Simulation summary

Within HSE06 hybrid DFT, Be5Hf [P6/mmm, no. 191] is found to have an E_f of -0.2 eV atom⁻¹.
Within r2SCAN meta-GGA, BaCa3S4 [Cmmm] (+1.5% shear strain between [001] and [100]) is found to have a lowest ω_opt(Γ) (< 0 if imaginary) of 89.93 cm⁻¹, an average high-frequency dielectric constant of 4.588 and a polarization-averaged long-wavelength refractive index of 2.142.
In the lab, CsScS2O8 (phase not stated) shows a formation enthalpy of -2592 kJ/mol. CsScS2O8 [P-3m1, no. 164] was studied in HSE06 hybrid DFT, where its E_f equals -2.2 eV atom⁻¹.
Within rigid-ion Morse (force field), Sr2GeO4 [I4/mmm] is found to have a volume per atom of 13 Å3/atom.
Within GGA-PBEsol, Au5SiP [P4/mmm, no. 123] is found to have an E_f of 0.2 eV atom⁻¹.
Within HSE06 hybrid DFT, epsilon-Ti2N (-3% biaxial strain parallel to (110), zero out-of-plane strain) (remark: without LO-TO splitting) is found to have a highest Γ-point phonon frequency of 748 cm⁻¹.
Cu3AuInSn [P3m1, no. 156] was studied in DFT-LDA, where its mean density of states in a window of roughly ±0.2 eV centred on EF equals 0.336 states/eV per atom.
Within GGA-PBEsol, Ti2Si2O7 [C2/m, no. 12] is found to have a total magnetic moment per atom of 0.2 μ_B/atom.
Measurements on Lu2Si2O7 (C2/m) find an optical gap of 7.15 eV (10 K, exciton peak in synchrotron VUV luminescence excitation). beta-Lu2Si2O7 was studied in TASK, where its calculated energy band gap equals 7.3 eV.
Within LAK, K5H4Br [Immm, no. 71] (remark: doubtful: it includes the strain energy of another functional's geometry) is found to have an E_f of -0.7 eV atom⁻¹.
Within DFT-LDA, YTiP2 [R-3m, no. 166] is found to have a volume per atom of 18 Å3/atom.
InGa5P6 [P31m, no. 157] was studied in r2SCAN meta-GGA, where its volume per atom equals 21 Å3/atom.
Mo2Ir [I4/mmm] was studied in DFT-LDA, where its mean density of states in a window of roughly ±0.2 eV centred on EF equals 0.578 states/eV per atom and its average electron speed at the Fermi level equals 5.487 10⁵ m/s.
TiCoZn [Cmcm] was studied in HSE06 hybrid DFT, where its θD^el equals 422.9 K.
Rb2AlF6 [P-3m1, no. 164] (at the lattice parameters of K2AlF6) was studied in HSE06 hybrid DFT, where its lowest ω_opt(Γ) (< 0 if imaginary) equals 60.16 cm⁻¹.
Ni5Cu [P4/mmm, no. 123] (at the lattice parameters of Ni5Ag) was studied in EAM (force field), where its lowest ω_opt(Γ) (< 0 if imaginary) equals 77.84 cm⁻¹.
Within PET-OMAD-S (machine-learned potential), Cs2AlH5 [P4/mmm] is found to have a lowest ω_opt(Γ) (< 0 if imaginary) of 57.68 cm⁻¹.
Within r2SCAN-L, ScCuSi [P6_3/mmc, no. 194] (biaxial ε∥ = +1.6%, (0001) plane) is found to have a volume per atom of 16 Å3/atom.
Within r2SCAN+SOC, Ta3Rh5 [Amm2] is found to have a volume per atom of 15 Å3/atom.
As measured, CuInSe2 (I-42d) has a bulk modulus of 53.6 GPa (chalcopyrite). chalcopyrite CuInSe2 [I-42d] was studied in GGA-PBEsol, where its K0 equals 63 GPa.
Ti3Ga [Pm-3n, no. 223] was studied in SCAN, where its mean density of states in a window of roughly ±0.2 eV centred on EF equals 1.145 states/eV per atom.
Pb5SnSe3Te3 [P3m1, no. 156] was studied in HSE06 hybrid DFT, where its calculated lowest direct bandgap equals 0.782 eV.
Ta2W2Ag [I4/mmm, no. 139] was studied in vdW-DF2 (remark: doubtful: it relaxed to a cell whose proportions differ from the given one's by over 8%), where its lowest ω_opt(Γ) (< 0 if imaginary) equals 74.75 cm⁻¹.
Pb6S2Te3Se [Cm, no. 8] was studied in HSE06 hybrid DFT, where its ω_max(Γ) of the simulation cell equals 187.6 cm⁻¹ and its formation energy referenced to the P-3m1 phases of Pb3STe2 and Pb3SSe2 equals 5.340 meV atom⁻¹.